Calculated properties

kesterite CZTSe, shear strain of +3% between the [100] and [001] directions
functional: SOGGA
calculated bandgap: 0.00 eV
experiment: unstrained Cu2ZnSnSe4 (I-4): band gap 1.0 eV

BaAgCuSb2 (P4/nmm, no. 129)
functional: AM05
ΔH_f: -0.52 eV atom⁻¹